Simulation summary

DFT-r2SCAN gives MgAuSb in F-43m a formation enthalpy of -0.48 eV atom⁻¹.

DFT-r2SCAN predicts that the (112) surface of FeCoAl2 in P4/mmm has a work function Φ of 4.28 eV.

DFT-r2SCAN predicts that orthorhombic FePd5 intermetallic in Cmmm has a largest atom-resolved magnetic moment of 3.59 Bohr magnetons, a magnetic polarization J of 0.70 T, an absolute DOS spin polarization at EF of 66 % and an E(lowest non-FM order) − E(FM) of 72 meV per magnetic atom.

GW (G₀W₀@HSE06) gives scheelite-type barium molybdate a computed E_gap of 6.95 eV. As measured, it has an optical gap of 4.5 eV (scheelite, powder, ball-milled 5 h at 500 rpm, crystallite size 24 nm, UV-Vis absorption).

PBEsol+DMFT at 600 K with a fixed double counting, paramagnetic predicts that tetragonal Mn5GeB2 in I4/mcm has a charge gap of the paramagnetic DMFT solution of 0.0 eV, a maximum root-mean-square z component of the instantaneous local moment in DMFT of 2.51 Bohr magnetons and a maximum persistent local magnetic moment along one axis in the paramagnetic state (DMFT) of 1.66 Bohr magnetons.

DFT-r2SCAN predicts that NaAlMo2O8 in C2/c has a mean atomic volume of 14.0 A^3/atom. Measurements on NaAlMo2O8 (C2/c) find a volume of 14.07 Å³/atom (diffraction).

DFT-r2SCAN predicts that V4AlC3 MAX phase in P63/mmc has a mean atomic volume of 10.4 A^3/atom.

DFT-r2SCAN predicts that orthorhombic Zr2Ni3 intermetallic in Cmcm has a ratio of the DOS at EF to the average DOS on the emptier side of 0.832 and an average density of states on the emptier side of 0.66 per eV per atom.